DFT results

Task: estimate the r2SCAN+SOC result for MnB2 (manganese diboride) in #191 (fixed NbB2 cell).
Answer: density of states within about 0.2 eV of the Fermi level 0.470 states/eV per atom, largest spin moment on one atom 3.535 μB and largest orbital moment on one atom, in size 0.005 μB
In experiments on unstrained MnB2 (P6/mmm), the ordered moment is 2.6 μB (powder, for Mn, neutron diffraction).

Task: estimate the rSCAN result for AgNiIn2 in #156.
Answer: density of states within about 0.2 eV of the Fermi level 0.489 states/eV per atom